Calculated properties

* trigonal Ba3SrNb2O9 (P-3m1, trigonal), +3% biaxial strain in the (0001) plane, other dimensions held: DFT-LDA me* 0.80 m_e
* cubic Sr2HfFeO6 (Fm-3m, cubic): HSE06 hybrid DFT maximum site-projected spin moment 1.787 μB
* AlSb (aluminum antimonide), on the lattice of GaSb: vdW-DF2 theoretical energy band gap 0.51 eV [experiment: unstrained AlSb (F-43m): band gap = 1.65 eV (300 K)]
* monoclinic GeHfO4 (P2_1/m, monoclinic), +3% uniaxial strain along [100]: DFT (PBEsol) strain energy 1.570 meV per atom, uniaxial normal stress (compression negative) 1.353 GPa
* tetragonal CaH2GeO4 (I-42d, tetragonal): r2SCAN meta-GGA hole effective mass mh* harmonically averaged over directions 2.792 m_e
* chalcopyrite AGSe, +3% biaxial strain in the (001) plane: DFT (PBEsol) strain component in the direction normal to (001) -4.558 %
* rhombohedral ordered PbTe0.5S0.5 (R-3m, rhombohedral): DFT (PBE) Hill shear modulus 25.93 GPa, Young's modulus (Voigt–Reuss–Hill average) 65.22 GPa, elastic stiffness coefficient c11 77.49 GPa, elastic stiffness coefficient c12 24.57 GPa, elastic stiffness coefficient c13 33.60 GPa
* alpha-quartz SiO2 (P3121): MACE-MPA-0 (machine-learned potential) relative energy vs. the P6222 polymorph -3.31 meV per atom
* SnO2 (P6222): DFT-LDA theoretical energy band gap 1.88 eV [experiment: SnO2 (P42/mnm): band gap = 3.6 eV (300 K, optical)]
* hexagonal ordered Ta0.5Nb0.5C (P-6m2, hexagonal): DFT-LDA density of states N(E) averaged over approximately EF ± 0.2 eV 0.435 states/eV per atom, average Fermi velocity 6.157 10⁵ m/s
* orthorhombic Ti2CN (Pmm2, orthorhombic), -0.8% uniaxial strain along [010]: DFT (PBE) volume 10.3 Å³/atom
* orthorhombic TiNbGe2 (Cmmm, orthorhombic), at 5 GPa: r2SCAN meta-GGA lattice parameter a 3.615 Å, lattice parameter b 4.658 Å, c lattice constant 7.530 Å, ρ 7.491 g/cm^3, average nearest-neighbor distance 2.590 Å, minimum distance from Ti to its nearest neighbors 2.570 Å